Computed values

Calculations on Mg48Si34O85(OH)62 (Pm) with GGA-PBE yield a bulk modulus of 57 GPa.
With LAK, we obtain for yttrium hypocarbide electride (R-3m) a calculated VBM–CBM gap of 0.00 eV. When Y2C (R-3m) is measured, the band gap is 0 eV (metallic, no gap).
Calculations on antifluorite Li2Te (Fm-3m) with vdW-DF2 yield a lattice constant a of 6.629 Å. When it is measured, a = 6.5 Å (fluorite, X-ray diffraction).
Calculations on CdSe4SnTl2 (I-42m) with r²SCAN yield a formation enthalpy of -0.57 eV per atom.
With r²SCANh, we obtain for cubic strontium difluoride a static dielectric constant ε0 of 6.5. Experimentally, it has a static permittivity of 6.48.
Calculations on YAB (yttrium aluminum borate) (R32) with r²SCAN+rVV10 yield an E_coh of 6.88 eV per atom.
Calculations on C49 zirconium disilicide with r²SCAN0 yield a formation enthalpy of -0.70 eV per atom. In the lab, it shows a formation enthalpy of -159 kJ/mol (298 K).
With BEEF-vdW, we obtain for CsGeSe4Sm (P2_12_12_1) a lattice constant a of 6.872 Å, a b-axis lattice constant of 7.237 Å and a c of 18.898 Å. When it is measured, a = 6.707, b = 7.067, c = 18.334 Å (298 K, diffraction, on the paper's own axes).